DFT results

crystal & symmetry & case & theory & remark & result & experiment \\
\hline
Cs3KAg2Sb2 & Pm & +1.5% biaxial strain in the (001) plane & PBE & - & distance from Cs to its farthest first-shell neighbor 4.786 angstrom; out-of-plane strain normal to (001) -1.877 % & - \\
SrGe6N8 & Imm2 & on the lattice of SrSi6N8 & PBE & - & calculated band-gap energy 2.88 eV & - \\
B₄N₃P & #25 & [010] axis strained uniaxially by +2.4% & GFN1-xTB (tight binding) & - & ΔE vs. the undeformed cell 7.292 meV per atom; uniaxial tensile stress (negative in compression) 13.10 GPa & - \\
AlB2-type TaB₂ & #191 & -0.75% (0001) biaxial strain & LDA & - & lowest ω_opt(Γ) (< 0 if imaginary) 424.2 1/cm & - \\
ZrGeO4 & I-4m2 & at 2 GPa & r²SCAN & - & directional harmonic mean hole mass ⟨1/mh*⟩⁻¹ 5.050 m_e & - \\
PbLaFe₂O₆ & #155 & - & HSE06 & - & magnetization M 0.90 Bohr magnetons per atom & - \\
PbMg2SeTe2 & Cm & - & PBEsol & without LO-TO splitting & highest Γ-point phonon frequency 282 1/cm & - \\
NiPt & #221 & at 1.5 GPa & PBEsol & - & lattice parameter a 2.937 angstrom; volumetric mass density 16.64 g/cm^3; average nearest-neighbor distance 2.543 angstrom & - \\
TaWN₂ & #156 & +1% (11-20) biaxial strain & PET-OMat-S (machine-learned potential) & - & cell volume per atom 12.6 Å³/atom & - \\
La₂AsF₂Cl & #99 & - & r²SCAN & - & cell volume per atom 20.4 Å³/atom & - \\
HfTiSi₂O₈ & #47 & -4.5% (010) biaxial strain, out-of-plane dimension fixed & r²SCAN & - & average nearest-neighbor distance 1.793 angstrom; minimum distance from Ti to its nearest neighbors 1.803 angstrom; distance from Ti to its farthest first-shell neighbor 2.007 angstrom & - \\
InGaAl₂O₆ & #8 & - & PBE & - & calculated min. direct gap 2.625 eV & - \\
Ba2Fe2OS2F2 & I4/mmm & -3.6% uniaxial strain along [001] & PBEsol & - & largest on-site spin moment 3.295 Bohr magnetons; ΔE vs. the undeformed cell 6.162 meV per atom; uniaxial tensile stress (negative in compression) -3.025 GPa & - \\
α-quartz SiO2 & P3221 & +2% uniaxial strain along [11-20], other dimensions held & PBEsol & doubtful & directional harmonic mean hole mass ⟨1/mh*⟩⁻¹ 3.402 m_e & - \\
Lu2ScAlO6 & P-6m2 & - & PBE & - & average electron effective mass 0.87 m_e & - \\
WSe₃ & #221 & - & r2SCAN+D3(BJ) & - & DOS within ~0.2 eV of EF 0.692 states/eV per atom; ΔE relative to P-421m 261.3 meV per atom & - \\
4H-Si & P63/mmc & - & LDA & - & cell volume per atom 19.9 Å³/atom & Si (Fd-3m): volume 20.02 Å³/atom (300 K, diffraction) \\
MgZnSi₂O₆ & #8 & +1.5% (100) biaxial strain & rigid-ion Morse (force field) & - & ΔE vs. the undeformed cell 3.972 meV per atom; half-trace of the in-plane stress tensor (compression negative) 4.223 GPa & - \\
SnSe & #225 & at the lattice parameters of CdSe & PBE & - & average nearest-neighbor distance 2.874 angstrom; average distance from the Sn site to its 6 nearest neighbors 2.874 angstrom & - \\
L10 FeNi & - & -3% axial strain along [110] at fixed cross-section & PBEsol & - & average nearest-neighbor distance 2.430 angstrom; minimum distance from Fe to its nearest neighbors 2.430 angstrom; distance from Fe to its farthest first-shell neighbor 2.483 angstrom & - \\
GeTe & P63/mmc & - & optB88-vdW & doubtful & DOS within ~0.2 eV of EF 0.097 states/eV per atom & - \\
HfMoN₂ & #187 & - & PBE & doubtful & formation energy per atom -0.78 eV atom⁻¹ & - \\
Na3SbAs2Cl2 & Fmm2 & at 3 GPa & WC & - & DOS within ~0.2 eV of EF 0.359 states/eV per atom & - \\
SbIn2Bi3 & P-6m2 & - & PET-OMAD-S (machine-learned potential) & - & compression modulus 43 GPa & - \\
KLiSnN₂ & #115 & -1% (100) biaxial strain & GW (G0W0@PBEsol) & - & calculated band-gap energy 1.34 eV & - \\
WMoO₆ & #38 & - & PBE & without LO-TO splitting & highest Γ-point phonon frequency 944 1/cm & - \\
Al₅B₂P₇ & #44 & - & mBJ & - & average electron effective mass 0.40 m_e & - \\
rock-salt AgBr & Fm-3m & - & WC & without LO-TO splitting & highest Γ-point phonon frequency 90 1/cm & highest zone-centre phonon 85 cm⁻¹ (25 K, far-infrared reflection) \\
NbInS2 & P-6m2 & - & r²SCAN & - & calculated band-gap energy 0.00 eV & - \\
YLuTa₂O₈ & #3 & - & PBEsol & - & formation energy per atom -3.39 eV atom⁻¹ & - \\
Pb₂HgSn₂Te₅ & #99 & +2% (001) biaxial strain & SCAN & doubtful: the k-mesh, or the interpolation on it, may be too coarse & DOS within ~0.2 eV of EF 0.361 states/eV per atom & - \\
Mn2B & I4/mcm & - & SevenNet-l3i5 (machine-learned potential) & - & cell volume per atom 8.8 Å³/atom & volume 9.29 Å³/atom (diffraction) \\